First-principles data

Within DFT (r2SCAN), Sm₂Cu(SO₄)₂(TeO₃)₂ (P1̄) (remark: without LO-TO splitting) is found to have a top optical phonon of 1190 cm-1.
Rb₂ZnP₂Se₆ (P1̄) was studied in r2SCAN+rVV10 (remark: without LO-TO splitting), where its top optical phonon equals 507 cm-1.
WMo3 (Fm-3m) was studied in DFT (r2SCAN) (remark: without LO-TO splitting), where its top optical phonon equals 231 cm-1.
Within DFT (r2SCAN), Pb₂(SO₄)F₂ (C2/c) (remark: without LO-TO splitting) is found to have a top optical phonon of 1130 cm-1.
Within r2SCAN+rVV10, AgI-IV (remark: without LO-TO splitting) is found to have a top optical phonon of 124 cm-1. As measured, AgI (P63mc) has a highest zone-centre phonon of 112 cm⁻¹ (nanostructure, Raman scattering).
PbTiO₃ (P2₁/m) was studied in DFT (r2SCAN) (remark: without LO-TO splitting), where its top optical phonon equals 804 cm-1. Measurements on PbTiO3 (tetragonal, P4mm) find a highest zone-centre phonon of 794 cm⁻¹ (single crystal, A1(LO3) mode, Raman).
Ca2Cr3O8 (P-1) was studied in r2SCAN+U (remark: without LO-TO splitting), where its top optical phonon equals 703 cm-1.
Zn₃BeO₄ (I4̄2m) was studied in DFT (r2SCAN) (remark: without LO-TO splitting), where its top optical phonon equals 673 cm-1.
Within r2SCAN+U, AgMgCo₂F₈ (Amm2) (remark: without LO-TO splitting) is found to have a top optical phonon of 484 cm-1.
Within DFT (r2SCAN), half-Heusler ZrPtSn (remark: without LO-TO splitting) is found to have a top optical phonon of 191 cm-1.
BiNi2ScO6 (R3) was studied in r2SCAN+U (remark: without LO-TO splitting), where its top optical phonon equals 625 cm-1.
Zn4(P2S6)3 (C2/m) was studied in r2SCAN+rVV10 (remark: without LO-TO splitting), where its top optical phonon equals 638 cm-1.
T′-Pr₂CuO₄ (I4/mmm) was studied in DFT (r2SCAN) (remark: without LO-TO splitting), where its top optical phonon equals 507 cm-1. When it is measured, the highest zone-centre phonon is 505 cm⁻¹ (T' structure, body-centred tetragonal, 300 K, infrared reflectance).
Ag₂NiF₆ (P4₂/mnm) was studied in r2SCAN+U (remark: has imaginary modes; without LO-TO splitting), where its top optical phonon equals 452 cm-1.
Within DFT (r2SCAN), wollastonite-type CaGeO₃ (remark: without LO-TO splitting) is found to have a top optical phonon of 943 cm-1.
TaMoO₄ (Cmmm) was studied in r2SCAN+U (remark: has imaginary modes; without LO-TO splitting), where its top optical phonon equals 807 cm-1.
Within DFT (r2SCAN), BaSnF₆ (Fm3̄m) (remark: has imaginary modes; without LO-TO splitting) is found to have a top optical phonon of 601 cm-1.
Within r2SCAN+U, MgMnGe2O6 (C2/c) (remark: without LO-TO splitting) is found to have a top optical phonon of 846 cm-1.
Ba₃Fe₂RhO₉ (P6₃mc) was studied in r2SCAN+U (remark: without LO-TO splitting), where its top optical phonon equals 723 cm-1.
Within r2SCAN+U, Cr₂O(PO₄) (C2/c) (remark: without LO-TO splitting) is found to have a top optical phonon of 1104 cm-1.
Within DFT (r2SCAN), Sr₂LaSbO₆ (R3̄) (remark: without LO-TO splitting) is found to have a top optical phonon of 712 cm-1.
Within DFT (r2SCAN), BIBO (BiB₃O₆) (remark: without LO-TO splitting) is found to have a top optical phonon of 1476 cm-1. As measured, BiB3O6 (C2) has a highest zone-centre phonon of 1484 cm⁻¹ (single crystal, 300 K, polarized infrared reflectivity).
Within r2SCAN+rVV10, Ba₃V₂S₈ (R3̄m) (remark: has imaginary modes; without LO-TO splitting) is found to have a top optical phonon of 528 cm-1.
Sc₂HfVO₆ (R3) was studied in r2SCAN+U (remark: without LO-TO splitting), where its top optical phonon equals 671 cm-1.